DFT results

We ran r²SCAN+rVV10 on BeGeS$_{3}$ (space group R3m, #160) (-0.8% (0001) biaxial strain) and found that its calculated bandgap energy is 0.90 eV. We ran PBE on FeMnC$_{2}$O$_{6}$ (space group R$\bar{3}$, #148) (+3% biaxial strain parallel to (0001), zero out-of-plane strain) (remark: doubtful) and found that its total energy per atom referenced to zero strain is 16.10 meV/atom. When Ta5Nb5Si6 (space group I-4) (+2.4% biaxial strain in the (001) plane) is calculated with LDA, the average DOS within approximately ±0.4 eV of the Fermi level is 0.427 states/eV per atom. We ran PBEsol on W$_{3}$Ta$_{2}$N$_{5}$ (space group Cm, #8) (+3% biaxial strain parallel to (010), zero out-of-plane strain) and found that its average DOS within approximately ±0.2 eV of the Fermi level is 0.450 states/eV per atom, its total energy per atom referenced to zero strain is 51.12 meV/atom and its mean in-plane stress σ$_{∥}$ (positive = tensile) is 24.79 GPa. We ran PW91 on a sheet of MoTe2 (+1.5% uniaxial strain in its plane, at right angles to a shortest lattice vector) and found that its calculated bandgap energy is 1.19 eV. We ran PBE on TaNi3 (space group Pmmn) (-3.6% uniaxial strain along [010]) and found that its volume is 12.2 Å³/atom. Measurements on unstrained TaNi3 (Pmmn) find a volume of 12.22 Å³/atom (diffraction). We ran LAK on FeNdO$_{3}$ (space group Pm$\bar{3}$m, #221) (at p = 10 GPa) (remark: not the ground state) and found that its average DOS within approximately ±0.2 eV of the Fermi level is 1.302 states/eV per atom, its spin polarization near the Fermi level is 74.09 % and its max. atomic spin moment m$_{s}$ is 3.340 μ_B. As measured, FeNdO3 (orthorhombic perovskite, Pnma) at ambient pressure has an ordered moment of 4.57 μB (powder, for Fe, neutron diffraction). When AgAl (space group Pmmn) is calculated with PBE, the N(E$_{F}$) is 0.232 states/eV per atom. We ran LDA on Ru3Co2Ni (space group P4/mmm) and found that its average DOS within approximately ±0.2 eV of the Fermi level is 1.656 states/eV per atom, its spin polarization near the Fermi level is -36.37 % and its max. atomic spin moment m$_{s}$ is 1.235 μ_B. When CdTiP2 (space group R3m) is calculated with LAK (remark: doubtful), the direction-averaged hole mass m$_{h}$ (harmonic mean) is 0.733 m0. When Sn3N4 (space group I-43d) is calculated with MACE-MPA-0 (machine-learned potential), the v$_{t}$ (polycrystal) is 2.506 km/s and the elastic-constant Debye temperature T$_{D}$ is 336.1 K. When M'-YTaO4 (space group P2/c) (+1.6% uniaxial strain along [100]) is calculated with HSE06@PBE, the calculated bandgap energy is 5.92 eV. Experiment gives YTaO4 (P2/c) an optical gap of 5.1 eV (at an unstated temperature, from absorption and luminescence, on a powder). When PdCo$_{3}$Si$_{4}$ (space group R3, #146) (+1.5% axial strain in the [0001] direction) is calculated with PBEsol, the average DOS within approximately ±0.2 eV of the Fermi level is 0.441 states/eV per atom. We ran LAK on rock-salt SrTe and found that its volume is 39.1 Å³/atom. We ran r²SCAN on AuIn4 (space group Ccce) and found that its unit-cell parameter a is 6.429 Å, its b-axis lattice constant is 12.07 Å, its c-axis length is 6.425 Å, its calculated density is 8.744 g/cm³, its average nearest-neighbour interatomic distance is 2.860 Å and its minimum first-shell distance around Au is 2.860 Å. We ran PBEsol on ZrSiS (space group P4/nmm, #129) (-0.8% (110) biaxial strain) and found that its total energy per atom referenced to zero strain is 2.551 meV/atom and its mean in-plane stress σ$_{∥}$ (positive = tensile) is -2.798 GPa.